First-principles data

Formula; Symmetry; System; expt.; Method; Remark; Result
hexagonal CsSr2AsCl2; P-6m2, no. 187; -; -; MACE-MPA-0 (machine-learned potential); -; single-crystal elastic constant C44 7.62 GPa
tetragonal BaPbHf2O6; P4/mmm, no. 123; +1.5% biaxial strain in the (110) plane; -; DFT (PBEsol); -; "a-axis lattice constant 4.141 angstrom; lattice parameter c 8.383 angstrom; density ρ 9.216 g/cm³; nearest-neighbor distance averaged over all atoms 2.239 angstrom; shortest center-to-vertex distance in the Pb coordination polyhedron 2.890 angstrom; maximum first-shell bond length around lead 2.966 angstrom"
orthorhombic Zr3TiSe8; Pmm2, no. 25; -; -; DFT-LDA; doubtful: it includes the strain energy of another functional's geometry; E_form -1.16 eV/atom
CdS; P63mc; -; CdS (F-43m): volume = 24.81 Å³/atom (diffraction); PET-OMAD-S (machine-learned potential); -; mean atomic volume 24.7 Å³/atom
GaAlO3; R3c; -; -; WC; doubtful: it includes the strain energy of another functional's geometry; E_form -2.56 eV/atom
monoclinic Ag9InSn2; P2, no. 3; -; -; DFT (PBEsol); -; computed energy band gap 0.00 eV
orthorhombic SnGeSe2; Pmn2_1, no. 31; -0.8% biaxial strain in the (010) plane; -; rev-vdW-DF2; doubtful: the gap is so narrow that the bands may be inverted; electron effective mass 0.22 m0
orthorhombic aluminium tantalate; Cmmm, no. 65; at 9 GPa; AlTaO4 (C2/m) at ambient pressure: volume = 11.73 Å³/atom (diffraction); PET-OMAD-S (machine-learned potential); -; mean atomic volume 9.9 Å³/atom
rhombohedral Mo6AgS8; R-3, no. 148; +1.5% uniaxial strain along [1-100]; unstrained Mo6AgS8 (rhombohedral, R-3): a = 9.32, c = 10.83 Å (hexagonal axes); DFT (PBE); -; "lattice parameter c 10.80 angstrom; density ρ 5.597 g/cm³; nearest-neighbor distance averaged over all atoms 2.422 angstrom; shortest center-to-vertex distance in the S coordination polyhedron 2.399 angstrom; maximum first-shell bond length around sulfur 2.484 angstrom; mean strain normal to the load axis -0.421 %"
rhombohedral Pb2SSe; R-3m, no. 166; -; -; DFT (PBE); doubtful; electron effective mass 0.14 m0
CTi3O8; P3m1; -; -; HSEsol; -; computed energy band gap 4.20 eV
Bi5SbTe6; P3m1; +0.75% biaxial strain in the (0001) plane; -; GFN1-xTB (tight binding); -; mean atomic volume 30.4 Å³/atom